Calculated properties

| Compound | Space group | Case | Theory | Remark | Result | measured |
|---|---|---|---|---|---|---|
| ordered Ga$_{0.875}$Al$_{0.125}$Se$_{0.625}$S$_{0.375}$ | No. 156 | ε$_{biax}$ = +2.25% in the (0001) plane | rev-vdW-DF2 | - | energy difference ΔE with respect to the unstrained lattice 7.541 meV atom⁻¹; half-trace of the in-plane stress tensor (compression negative) 2.351 GPa | - |
| PdNi$_{3}$S$_{4}$ | No. 215 | - | PET-OMat-S (machine-learned potential) | - | G$_{VRH}$ 23.57 GPa; E$_{Hill}$ 60.98 GPa; elastic stiffness c11 96.55 GPa; elastic stiffness c12 25.71 GPa; elastic stiffness c44 17.84 GPa; Hill-averaged Poisson ratio 0.294 | - |
| ScPdAs$_{2}$ | No. 129 | - | PET-OMat-S (machine-learned potential) | - | elastic stiffness c44 39.19 GPa; Hill-averaged Poisson ratio 0.340; polycrystalline P-wave velocity 4.462 km/s; isotropic aggregate V$_{S}$ 2.199 km/s; elastic Debye temperature θ$_{D}$ 280.3 K | - |
| CuAuIn$_{3}$ | No. 10 | - | MACE-MPA-0 (machine-learned potential) | - | lowest optical-branch frequency at the BZ center (negative for an imaginary mode) 26.57 1/cm | - |
| Cu$_{2}$CoGaSe$_{4}$ | No. 42 | 120° spiral spin structure | PBEsol | - | total magnetic moment per atom 0.00 μB per atom | - |
| SrCaHf2O6 | P4/mmm | on the lattice of SrPbHf2O6 | PBE0@PBE | - | calculated direct gap E$_{g}$,dir 6.603 eV | - |
| Pd$_{2}$CdAuZn | No. 63 | - | HSE06 | - | E$_{form}$ -0.53 eV/atom | - |
| Ti$_{3}$STe$_{5}$ | No. 156 | ε$_{biax}$ = +2% in the (0001) plane | rev-vdW-DF2 | - | DOS near E$_{F}$ (about ±0.2 eV) 0.543 states/eV per atom; energy difference ΔE with respect to the unstrained lattice 5.630 meV atom⁻¹; half-trace of the in-plane stress tensor (compression negative) 1.810 GPa | - |
| Pb$_{3}$HgSe$_{2}$Te$_{2}$ | No. 38 | - | PET-OMat-S (machine-learned potential) | - | G$_{VRH}$ 14.50 GPa; E$_{Hill}$ 37.30 GPa; Hill-averaged Poisson ratio 0.286; polycrystalline P-wave velocity 2.506 km/s; isotropic aggregate V$_{S}$ 1.372 km/s; elastic Debye temperature θ$_{D}$ 141.6 K | - |
| Ca2GeP2 | Cmc21 | - | PBEsol | - | cell volume per atom 21.8 Å3/atom | - |
| TiSn2S5Se | Cm | - | r2SCAN+rVV10 | doubtful: it includes the strain energy of another functional's geometry | E$_{form}$ -0.83 eV/atom | - |
| Mn$_{2}$Pt$_{2}$PdNi | No. 99 | - | SCAN+rVV10 | - | DOS near E$_{F}$ (about ±0.2 eV) 0.620 states/eV per atom; spin polarisation of the electronic states near the Fermi level -55.09 %; highest spin magnetic moment among all atomic sites 4.082 Bohr magnetons | - |
| MoRuIrO$_{6}$ | No. 156 | ε$_{biax}$ = -2.4% in the (0001) plane | r2SCAN | - | total magnetic moment per atom 0.24 μB per atom | - |
| TiNi$_{5}$As | No. 123 | - | SevenNet-0 (machine-learned potential) | - | cell volume per atom 12.4 Å3/atom | - |
| C$_{4}$H$_{5}$IN$_{2}$O | No. 2 | ε$_{biax}$ = -1.5% in the (010) plane | r2SCAN+D3(BJ)-ATM | - | calculated direct gap E$_{g}$,dir 3.949 eV | - |
| FeAg$_{3}$F$_{7}$ | No. 65 | - | HSE06 | - | total magnetic moment per atom 0.36 μB per atom | - |
| CoPt$_{3}$ | No. 12 | FM configuration | r2SCAN | - | DOS near E$_{F}$ (about ±0.4 eV) 0.924 states/eV per atom; spin polarisation of the electronic states near the Fermi level -31.63 %; highest spin magnetic moment among all atomic sites 2.217 Bohr magnetons | CoPt3 (Cu3Au type, Pm-3m): ordered moment = 1.64 μB (for Co, atomically ordered) |
| A15 V$_{3}$Co | - | under uniaxial strain of -1% in the [001] direction | r2SCAN+rVV10 | - | DOS near E$_{F}$ (about ±0.2 eV) 0.637 states/eV per atom; energy difference ΔE with respect to the unstrained lattice 1.572 meV atom⁻¹; uniaxial stress (+ tensile, − compressive) -4.094 GPa | - |
| ordered PtGeTe$_{0.5}$Se$_{0.5}$ | No. 4 | under uniaxial strain of +1% in the [010] direction | r2SCAN | - | calculated direct gap E$_{g}$,dir 0.812 eV | - |
| Hf$_{2}$MnIr$_{2}$NiAl$_{2}$ | No. 115 | same cell size and shape as Ti$_{2}$MnIr$_{2}$NiAl$_{2}$ | r2SCAN | - | DOS near E$_{F}$ (about ±0.2 eV) 0.407 states/eV per atom; G$_{VRH}$ 111.5 GPa; E$_{Hill}$ 298.4 GPa; elastic stiffness c11 475.7 GPa; elastic stiffness c12 190.0 GPa; elastic stiffness c13 256.0 GPa | - |
| Mn$_{5}$Si$_{3}$ | No. 193 | ε$_{biax}$ = -0.5% in the (0001) plane | PET-MAD-S 1.6 (machine-learned potential) | - | cell volume per atom 10.8 Å3/atom | unstrained Mn5Si3 (P63/mcm): volume = 12.44 Å³/atom (diffraction) |
| Al$_{8}$SiCN$_{4}$S$_{2}$ | No. 38 | under uniaxial strain of -3% in the [100] direction | MACE-MPA-0 (machine-learned potential) | - | energy difference ΔE with respect to the unstrained lattice 5.353 meV atom⁻¹; uniaxial stress (+ tensile, − compressive) -4.040 GPa | - |
| GdWO$_{4}$ | No. 65 | - | TASK | - | highest spin magnetic moment among all atomic sites 6.744 Bohr magnetons | - |
| Ga3Al2P4Sb | Imm2 | - | GFN1-xTB (tight binding) | - | elastic Debye temperature θ$_{D}$ 327.9 K | - |
| NbVB$_{6}$ | No. 8 | - | r2SCAN | - | volumetric mass density 5.145 g/cc; average distance from each atom to its closest neighbor 1.888 Å; cell length a 7.869 Å; unit-cell parameter b 3.004 Å; unit-cell edge length c 6.049 Å; lattice angle β of the conventional cell 109.6 degrees | - |
| MoRu$_{4}$Cu | No. 97 | - | r2SCAN | - | E$_{form}$ 0.42 eV/atom | - |
| ScBiO3 | Cc | at 10 GPa | HSEsol | - | calculated direct gap E$_{g}$,dir 3.598 eV | - |
| hcp copper | - | ε$_{biax}$ = +4.5% in the (0001) plane | MACE-MPA-0 (machine-learned potential) | - | cell volume per atom 12.8 Å3/atom | unstrained Cu (Fm-3m): volume = 11.50 Å³/atom (diffraction) |
| Ag$_{8}$In$_{3}$Bi | No. 160 | - | HSEsol | doubtful: the k-mesh, or the interpolation on it, may be too coarse | DOS near E$_{F}$ (about ±0.4 eV) 0.238 states/eV per atom | - |
| ordered In$_{0.4}$Al$_{0.6}$P | No. 160 | ε$_{biax}$ = +2% in the (0001) plane | LDA | - | m$_{e}$* 0.36 m_e | - |
| Tl$_{2}$FeSe$_{2}$ | No. 72 | - | r2SCAN+rVV10 | not the ground state | total magnetic moment per atom 0.80 μB per atom | - |
| ScHfAu$_{4}$Si$_{2}$ | No. 38 | ε$_{biax}$ = -1.6% in the (001) plane | r2SCAN | - | cell length a 6.873 Å; unit-cell parameter b 3.963 Å; unit-cell edge length c 10.08 Å; volumetric mass density 12.91 g/cc; average distance from each atom to its closest neighbor 2.605 Å; minimum first-shell coordination distance d$_{min}$ of Si 2.518 Å | - |